Crystal; Space group; System; Functional; Remark; Result; expt.
tetragonal NbWGe2Si2; P4mm; -; PET-MAD-S 1.6 (machine-learned potential); -; "elastic stiffness constant C44 167.8 GPa; Poisson's ratio (Voigt–Reuss–Hill average) 0.157; polycrystalline longitudinal sound velocity 6.345 km/s; isotropic aggregate V_S 4.046 km/s; Debye temperature from elastic wave velocities 540.3 K"; -
Cu2InAlO4; P2/m; -; MACE-MPA-0 (machine-learned potential); -; "G_H 52.22 GPa; E_VRH 139.2 GPa; Poisson's ratio (Voigt–Reuss–Hill average) 0.333; polycrystalline longitudinal sound velocity 6.085 km/s; isotropic aggregate V_S 3.045 km/s; Debye temperature from elastic wave velocities 440.9 K"; -
CsBr; Pm-3m; on the lattice of CsCl; PBE; -; "G_H 15.26 GPa; E_VRH 39.41 GPa; elastic stiffness constant C11 49.36 GPa; elastic stiffness constant C12 22.58 GPa; elastic stiffness constant C44 16.65 GPa"; "unstrained CsBr (CsCl structure, Pm-3m): shear modulus 8.85 GPa (polycrystal, 298 K, Voigt-Reuss-Hill average of single-crystal constants, from single-crystal elastic constants), C44 7.5 GPa (single crystal, 298 K, adiabatic, ultrasonic); unstrained CsBr (CsCl type, Pm-3m): C12 8.07 GPa (single crystal, 298 K, adiabatic); unstrained CsBr (Pm-3m): Young's modulus 22 GPa, C11 30.97 GPa (single crystal, 295 K)"
Cd5HgS6; P3m1; -; PBEsol; -; volume per atom 24.8 Å3/atom; -
MgZnSSe; P3m1; -; mBJ; -; computed smallest valence-to-conduction band gap at the same k-point 3.293 eV; -
Nb2CAs MAX phase; -; ε_biax = -0.75% in the (0001) plane; MACE-MPA-0 (machine-learned potential); -; "E(ε) − E(0) 1.350 meV/atom; ⟨σ_∥⟩ (tension positive) -1.970 GPa"; -
monoclinic MoSnSe4; P2/m; -; LDA; -; density of states within about 0.2 eV of the Fermi energy 0.557 states/eV per atom; -
monoclinic Hf2In2O7; C2/m; external pressure of 6 GPa; rSCAN; -; m_e* 0.25 m₀; -
Rb2NbCl6; Fm-3m; -; PBEsol; without LO-TO splitting; highest optical phonon frequency at Γ 333 1/cm; -
AgCu4NiSn2; Pm; +0.8% biaxial strain in the (010) plane; PBEsol; -; volume per atom 14.4 Å3/atom; -
hexagonal MoZrS4; P-6m2; +1.6% strain along [0001], no Poisson relaxation; rSCAN; doubtful; density of states within about 0.2 eV of the Fermi energy 0.136 states/eV per atom; -
rhombohedral Zn2SSe; R3m; -; PBE; -; "mass density 4.592 g/cm³; mean nearest-neighbour distance 2.390 Å; a-axis lattice constant 3.953 Å; c-axis lattice parameter 19.39 Å; smallest separation between any zinc atom and another atom 2.356 Å"; -
violarite (FeNi2S4); Fd-3m; -0.5% biaxial strain in the (110) plane; PBEsol; -; volume per atom 14.0 Å3/atom; unstrained FeNi2S4 (Fd-3m): volume 15.14 Å³/atom (diffraction)
orthorhombic MnRb2Ge2O6; C2221; -; PBE+U; -; largest single-site spin moment (m_max) 4.570 Bohr magnetons; -
beta-HGaO2; Pmn21; -; LDA; -; computed smallest valence-to-conduction band gap at the same k-point 3.312 eV; HGaO2 (Pnma): band gap 4.9 eV (nanostructure, UV-vis absorption)
monoclinic Cd3TeO6; P21/c; ε_biax = -1% in the (001) plane; HSE06@PBE; -; computed E_gap 2.25 eV; -
AgF; Pm-3m; -; PBE; -; volume per atom 14.0 Å3/atom; AgF (Fm-3m): volume 14.89 Å³/atom (diffraction)
LiMoSe2; R-3m; -; LAK; doubtful: it includes the strain energy of another functional's geometry; formation energy -0.54 eV/atom; -
hexagonal SnSe2; P63/mmc; -; PBEsol; doubtful: it includes the strain energy of another functional's geometry; ΔE vs. 1T structure 192.0 meV/atom; -
zinc-blende CuCl; -; -; r2SCAN; without LO-TO splitting; highest optical phonon frequency at Γ 163 1/cm; highest zone-centre phonon 166 cm⁻¹ (4.2 K, inelastic neutron scattering)
hexagonal GeSi2C3; P63mc; in the unit cell of TiSi2C3; PBEsol; -; "lowest q = 0 optical phonon frequency ν_opt (minus sign if imaginary) 102.5 1/cm; average high-frequency dielectric constant 7.581; long-wavelength refractive index n_∞ averaged over polarisation directions 2.753; n_e − n_o 0.091"; -
orthorhombic CoTiSi; Pnma; -; r2SCAN+rVV10; -; density of states within about 0.4 eV of the Fermi energy 0.714 states/eV per atom; -
Sn2CGe; P-4m2; -; PET-OMAD-S (machine-learned potential); -; volume per atom 21.6 Å3/atom; -
rhombohedral LaKO2; R-3m; ε_biax = +3.6% in the (10-10) plane; LDA; -; lowest q = 0 optical phonon frequency ν_opt (minus sign if imaginary) 71.81 1/cm; -
Ti2YScO6; P3m1; at 1.5 GPa; PBE; -; "a-axis lattice constant 3.413 Å; c-axis lattice parameter 11.19 Å; mass density 4.789 g/cm³; mean nearest-neighbour distance 2.107 Å; min. Ti–1NN distance 2.000 Å; d_max from Ti to its first coordination shell 2.077 Å"; -
CdNiCl4; C2/m; +2.4% uniaxial strain along [010], other dimensions held; rVV10; -; "mean nearest-neighbour distance 2.487 Å; min. Cl–1NN distance 2.428 Å; d_max from Cl to its first coordination shell 2.665 Å"; -
trigonal ZrSiC2; P3m1; [1-100] axis strained uniaxially by +2%; PBE; -; lowest q = 0 optical phonon frequency ν_opt (minus sign if imaginary) 38.22 1/cm; -
ZrSeTe; -; 2D sheet, in the unit cell of MoSeTe; PBEsol; -; density of states within about 0.2 eV of the Fermi energy 1.032 states/eV per atom; -
orthorhombic Re3B; Cmcm; -2.25% (001) biaxial strain, out-of-plane dimension fixed; r2SCAN; -; "density of states within about 0.2 eV of the Fermi energy 0.525 states/eV per atom; ⟨σ_∥⟩ (tension positive) -22.83 GPa"; -
tetragonal ZrHfGe2O8; I-4m2; -; PBE; -; m_e* 0.51 m₀; -
orthorhombic PdLi2S2; Immm; -; PBE; -; "mass density 3.315 g/cm³; mean nearest-neighbour distance 2.381 Å; a-axis lattice constant 3.571 Å; lattice parameter b 4.653 Å; c-axis lattice parameter 11.12 Å; mean bond length between the S site and its 6 nearest neighbours 2.446 Å"; -
orthorhombic Al3B3N4P2; Amm2; -; PBE+D3(BJ); -; formation energy -0.49 eV/atom; -